DFT (PBEsol) run on Al1 In2 N1 Sb2 [I-4m2] finished: ΔHf = 0.16 eV/atom
DFT (PBE) run on C1 F1 K1 O3 Pb1 [P-6m2] finished: crystal density = 4.449 g/cm³, ⟨dNN⟩ = 1.863 angstrom, a-axis length = 5.387 angstrom, unit-cell edge length c = 4.832 angstrom, Pb-site bond length averaged over the 2 nearest neighbours = 2.416 angstrom
DFT (PBE) run on PdNi2 [P63/mmc] finished: volume = 12.8 Å³/atom
PET-OMAD-S (machine-learned potential) run on Ti3Ni4 [R-3] finished: volume = 12.7 Å³/atom; vs experiment: volume = 13.03 Å³/atom (293 K, diffraction)
DFT (PBE) run on VMoC2 [P4/mmm], +0.75% biaxial strain in the (110) plane finished: volume = 9.9 Å³/atom
DFT (PBE) run on NiAgAl2 [R3m], +1.5% biaxial strain in the (0001) plane finished: relative change in the (0001) interplanar spacing = -1.041 %
GFN1-xTB (tight binding) run on 10H-carborundum [P3m1], [0001] axis strained uniaxially by -1% finished: effective mass of electrons = 0.61 m_0; vs experiment: unstrained SiC (phase not stated): electron mass = 0.6 m_e
PBE0 run on NaV2O5 [Pmmn] finished: calculated Eg = 1.92 eV; vs experiment: optical gap = 0.9 eV (single crystal, 300 K, ellipsometry)